Calculated properties

compound & space group & system & functional & computed lowest direct band-gap energy E_dir [eV] & lab value \\
\hline
wurtzite AlAs & P63mc & (10-10) surface, 13.9 Å film & HSE06@PBE & 2.336 & bulk AlAs (F-43m): smallest direct gap 3.02 eV (at room temperature) \\
zinc blende gallium(III) nitride & F-43m & - & HSE06 & 2.790 & band gap 3.3 eV (zincblende, 0 K) \\
Li4PH & I4_1/a & (001) surface plane, d_slab = 6.0 Å & MS2 & 1.919 & - \\
wurtzite GaP & P63mc & (10-10) surface, 16.8 Å film & PBE0@PBE & 2.892 & GaP (P63mc): band gap 2.19 eV (nanostructure, film, 10 K, photoluminescence excitation) \\
In2SeS & P3m1 & - & HSE06@PBE & 1.188 & - \\
NbS2Cl2 & C2/m & sheet, 2 layers & LDA & 1.436 & - \\
wurtzite beryllia & - & (11-20) surface plane, d_slab = 8.1 Å & PBEsol & 6.051 & bulk BeO (P63mc): band gap 10.6 eV \\
GeSiO4 & P21 & - & PBE0@PBE & 6.499 & - \\
aluminium oxide & R3m & (11-20) surface plane, d_slab = 9.1 Å & HSE06@PBE & 5.108 & bulk Al2O3 (α, R-3c): band gap 8.8 eV (300 K) \\
tetradymite-type Sb2SeTe2 & - & 2D form, thickness of 2 layers & PBE+D3(BJ) & 0.432 & bulk Sb2SeTe2 (R-3m): band gap 0.34 eV (296 K, optical transmission) \\
B1 potassium fluoride & - & (001) surface plane, d_slab = 16.3 Å & HSE06@PBE & 7.114 & bulk KF (rock salt, Fm-3m): band gap 10.8 eV (mostly low-temperature values) \\
Zn5SeTe4 & R3m & - & PBEsol & 0.680 & - \\
lutetium trifluoride & P-3m1 & (10-10) surface plane, d_slab = 6.7 Å & PBE & 6.843 & - \\
Bi2Te3 & R-3m & sheet, 1 layer & LDA & 1.228 & bulk Bi2Te3 (R-3m): smallest direct gap 0.18 eV \\
Mo2S3Se & Pm & - & HSE06@PBE & 2.004 & - \\
Ga2AlSb3 & I-4m2 & - & GLLB-SC & 0.759 & - \\
AuTlI4 & P21/c & sheet, 2 layers & LDA & 0.393 & - \\
chalcopyrite MgSiN2 & I-42d & (110) surface, 8.2 Å film & HSE06@PBE & 3.903 & MgSiN2 (Pna21): smallest direct gap 6.35 eV (film, optical transmittance) \\
ordered AlP0.6As0.4 & Imm2 & (100) surface plane, d_slab = 7.9 Å & HSE06@PBE & 2.054 & - \\
lithium gallium sulfide & R3m & - & HSE06@PBE & 2.464 & LiGaS2 (Pna21): band gap 3.93 eV (300 K, optical absorption) \\
zinc blende ZnSe & F-43m & (110) surface plane, d_slab = 10.0 Å & HSE06@PBE & 2.756 & bulk ZnSe (zincblende, F-43m): band gap 2.82 eV (0 K) \\
antifluorite magnesium germanide & Fm-3m & (111) surface plane, d_slab = 14.7 Å & PW91 & 0.816 & bulk Mg2Ge (antifluorite, Fm-3m): smallest direct gap 1.64 eV (E0 transition at k = 0, tentative assignment, electroreflectance) \\
fluorite-type strontium chloride & - & (111) surface plane, d_slab = 8.0 Å & HSE06@PBE & 6.845 & bulk SrCl2 (Fm-3m): band gap 7.5 eV (Cl K and L2) \\
CdSnS3 & R-3 & (11-20) surface plane, d_slab = 6.6 Å & PBE & 1.585 & - \\
CsInSe3 & P2_1/c & (100) surface plane, d_slab = 8.0 Å & PBEsol & 1.766 & - \\
chalcopyrite silver aluminum diselenide & I-42d & - & HSE06 & 2.174 & band gap 2.55 eV (chalcopyrite) \\
ordered Al0.75Ga0.25P & Cm & - & PBE0@PBE & 3.148 & - \\
ordered W0.5Mo0.5Te2 & Pmma & 2D form, thickness 1 layer & HSE06@PBE & 1.602 & - \\
tetragonal strontium magnesium tungstate & - & (100) surface plane, d_slab = 11.1 Å & LDA & 1.717 & bulk Sr2MgWO6 (I4/m): optical gap 3.6 eV (at room temperature, from the onset of optical absorption) \\
zirconium oxide & - & film with its surfaces parallel to the (100) planes, approximately 9 Å thick, with Hf on the outermost Zr sites & PBE & 3.244 & - \\
2H-Si0.5Ge0.5 & - & - & PBEsol & 0.386 & - \\
titanium orthosilicate & Cmmm & - & rSCAN & 1.446 & - \\